Formula, Symmetry, experiment, Functional, Remark, Result
ScTiNi2Sn2, No. 160, -, r2SCAN, -, incompressibility 118 GPa
Li2Fe3WO8, No. 5, -, r2SCAN+U, -, magnetic moment 0.0 μB per atom
Bi2(SeO3)2(SeO4), No. 15, "volume 14.59 Å³/atom (173 K, diffraction)", r2SCANh, -, cell volume per atom 15 Å^3/atom
Rb2VF4, I4/mmm, -, r2SCAN, -, maximum on-site magnetic moment 2.25 μ_B; saturation magnetic polarisation Js 0.00 T; ferromagnetic stabilization energy relative to the lowest competing magnetic order -29.5 meV per magnetic atom
orthorhombic perovskite cadmium hafnate, -, -, r2SCAN, -, shear modulus 85 GPa; Young's modulus 223 GPa
Hf3MoZn2, No. 65, -, "phonons alone in r2SCAN, at 300 K", -, electron MFP at 300 K from r²SCAN 2.6 nm
Fe6RhSi, No. 123, -, r2SCAN, -, a* − b* -4.1
HfNbC2, No. 141, -, r2SCAN, -, magnetic moment 0.0 μB per atom
RbAgHfSe3, No. 11, -, r2SCAN+rVV10, -, formation enthalpy -1.2 eV/atom
AlAsO4, P3121, -, Boltzmann equation in r2SCAN, -, wave-like tunneling fraction of the lattice thermal conductivity at 300 K from the Boltzmann transport equation with r2SCAN 10.04 %; ratio of the largest to the smallest principal lattice thermal conductivity at 300 K calculated with r2SCAN 2.09; smallest principal value of the lattice thermal conductivity tensor at 300 K calculated with the r²SCAN functional 3.23 W/(m·K); mean relative phonon linewidth at 300 K (r2SCAN) 2.0 %; BTE-calculated mean phonon thermal conductivity κph at 300 K using the r²SCAN functional 4.40 W/(m·K)
Mg2VO3, No. 164, -, r2SCAN, -, incompressibility 174 GPa
NiSn, No. 194, NiSn (phase not stated): formation enthalpy -62.7 kJ/mol (298 K), r2SCAN, -, formation enthalpy -0.2 eV/atom
LaPd2Ga3, P6/mmm, -, r2SCAN, -, mass per unit volume 8.47 g/cm^3; signed distance to the hull of all other phases (positive above) 20 meV/atom; E_coh 4.24 eV/atom; DOS at the Fermi level 0.38 per eV per atom
La2YO3, No. 164, -, r2SCAN, -, "Ep,mid/Ep,max of the three principal plasma energies 0.93; solar absorptance of a flat surface 28 %; light transmittance τv of a layer of thickness 10 nm under daylight illumination 64 %; Q_LSP (−ε′/ε″) at 633 nm 1.77; reflectance (633 nm) 75 %; difference in %R between polarizations (λ = 633 nm) 1 points"
Mg8V5O16, No. 1, -, r2SCAN+U, the magnetic order is undecided, maximum on-site magnetic moment 1.50 μ_B; saturation magnetic polarisation Js 0.00 T; ferromagnetic stabilization energy relative to the lowest competing magnetic order -27 meV per magnetic atom
La3Ni2B2N3, No. 139, -, r2SCAN, -, magnetic moment 0.0 μB per atom